Simulation summary

We ran rev-vdW-DF2 on carbon bisulfide [Pa3̄] and found that its calculated direct band gap is 3.123 eV.
When SnCrMn₂S₆ [R3] is calculated with SevenNet-0 (machine-learned potential), the GH is 22.89 GPa, the Young's modulus (Voigt–Reuss–Hill average) is 58.48 GPa, the single-crystal elastic constant C11 is 84.18 GPa, the single-crystal elastic constant C12 is 36.00 GPa, the single-crystal elastic constant C13 is 25.70 GPa and the single-crystal elastic constant C33 is 59.94 GPa.
When SnPbTe₂ [P4/mmm] is calculated with r²SCAN, the single-crystal elastic constant C33 is 120.3 GPa, the single-crystal elastic constant C44 is 16.58 GPa, the ν (Hill average) is 0.233, the polycrystalline longitudinal sound velocity is 3.356 km/s, the transverse elastic wave velocity in the polycrystal is 1.980 km/s and the elastic Debye temperature θD is 202.4 K. Experiment gives Pb0.50Sn0.50Te (alloy, NaCl type, Fm-3m) a Debye temperature of 181.7 K (6.8e+19 carriers per cm³, from elastic constants).
We ran GGA-PBEsol on ordered RbTe₀.₇₅Se₀.₂₅ [Pm] and found that its hole conductivity effective mass (directional harmonic mean) is 0.575 m_0.
When CsPbI3 [Cmcm] is calculated with r²SCAN, the formation energy per atom is -1.34 eV per atom. As measured, CsPbI3 (Pnma) has a formation enthalpy of -538.9 kJ/mol (solution calorimetry in DMSO).
We ran GGA-PBEsol on Al₇As₃P₄ [R3m] and found that its CBM effective mass is 0.32 m_0.
When CoFe₃S₆ [R3̄] is calculated with N12, the formation energy per atom is -0.38 eV per atom.
When Cd₂Pt₂Mg₃ [R3̄m] is calculated with optPBE-vdW, the formation energy per atom is -0.50 eV per atom.
We ran BEEF-vdW on ordered Mg₀.₂₅Cd₀.₇₅Po [P4̄3m] (remark: without LO-TO splitting) and found that its ω_max(Γ) is 214 1/cm.
When In₂MgSiN₄ [I4̄2m] is calculated with MS0, the calculated direct band gap is 1.776 eV.
We ran r²SCAN on Zr4Te5S [C2/m] (+1.5% biaxial strain in the (010) plane) (remark: doubtful) and found that its DOS near EF (about ±0.2 eV) is 0.334 states/eV per atom.
We ran r2SCAN+rVV10 on SnPbLi₂S₂Se₂ [P2] (P2 ordering, 44% unlike pairs) and found that its calculated Eg is 2.15 eV.
We ran HSE on V2TaC2 [C2/c] and found that its DOS near EF (about ±0.2 eV) is 0.358 states/eV per atom, its GH is 136.4 GPa, its Young's modulus (Voigt–Reuss–Hill average) is 345.5 GPa, its ν (Hill average) is 0.267, its polycrystalline longitudinal sound velocity is 6.792 km/s and its transverse elastic wave velocity in the polycrystal is 3.829 km/s.
We ran LMBJ on Na₂BaGeSSe₃ [Cm] (+1% (001) biaxial strain) and found that its calculated Eg is 2.74 eV.
We ran SevenNet-l3i5 (machine-learned potential) on AuIr₃Hf₄ [Pm] and found that its GH is 21.15 GPa, its Young's modulus (Voigt–Reuss–Hill average) is 60.30 GPa, its ν (Hill average) is 0.425, its polycrystalline longitudinal sound velocity is 3.131 km/s, its transverse elastic wave velocity in the polycrystal is 1.127 km/s and its elastic Debye temperature θD is 144.0 K.
We ran r2SCAN+D3(BJ)-ATM on Ti₃B₂O [C2/c] and found that its volume per atom is 10.7 Å³/atom.